First-principles data

PET-OMat-S (machine-learned potential) run on trigonal GaAlN₂ (space group P3m1, no. 156), (0001) biaxial strain, ε = -1% (remark: without LO-TO splitting) finished: maximum zone-center phonon frequency (no LO-TO splitting) = 696 cm⁻¹
GFN1-xTB (tight binding) run on GeSi2 (space group Imm2), at 1 GPa (remark: without LO-TO splitting) finished: maximum zone-center phonon frequency (no LO-TO splitting) = 444 cm⁻¹
GGA-PBEsol run on hexagonal Na₂MgSn (space group P6₃/mmc, no. 194), +2% [0001] uniaxial strain (remark: without LO-TO splitting) finished: maximum zone-center phonon frequency (no LO-TO splitting) = 200 cm⁻¹
MACE-MPA-0 (machine-learned potential) run on tetragonal Ca₃BiPO₇ (space group I4mm, no. 107) (remark: without LO-TO splitting) finished: maximum zone-center phonon frequency (no LO-TO splitting) = 842 cm⁻¹
MACE-MPA-0 (machine-learned potential) run on tetragonal PbTi₂HfO₆ (space group P4/mmm, no. 123) (remark: doubtful: it relaxed to a cell whose proportions differ from the given one's by over 8%; without LO-TO splitting) finished: maximum zone-center phonon frequency (no LO-TO splitting) = 750 cm⁻¹
WC run on InGaSSe, two-dimensional structure (remark: without LO-TO splitting) finished: maximum zone-center phonon frequency (no LO-TO splitting) = 303 cm⁻¹
GGA-PBE run on LaAgOS (space group P3m1) (remark: without LO-TO splitting) finished: maximum zone-center phonon frequency (no LO-TO splitting) = 263 cm⁻¹
GGA-PBEsol run on tetragonal Tl₂SiBrI₅ (space group I4mm, no. 107) (remark: without LO-TO splitting) finished: maximum zone-center phonon frequency (no LO-TO splitting) = 325 cm⁻¹
GGA-PBEsol run on fluorite CdF₂ (space group Fm3̄m, no. 225) (remark: without LO-TO splitting) finished: maximum zone-center phonon frequency (no LO-TO splitting) = 304 cm⁻¹ [measured: highest zone-centre phonon = 315 cm⁻¹ (300 K, Raman scattering)]
PET-OMAD-S (machine-learned potential) run on orthorhombic SnPN₃ (space group Amm2, no. 38) (remark: without LO-TO splitting) finished: maximum zone-center phonon frequency (no LO-TO splitting) = 1069 cm⁻¹
GGA-PBEsol run on trigonal SrCd₂As₂ (space group P3̄m1, no. 164), ε_biax = +2.4% in the (0001) plane, all other strains zero (remark: without LO-TO splitting) finished: maximum zone-center phonon frequency (no LO-TO splitting) = 156 cm⁻¹
revPBE run on TaIrCo2 (space group P4/mmm) (remark: without LO-TO splitting) finished: maximum zone-center phonon frequency (no LO-TO splitting) = 228 cm⁻¹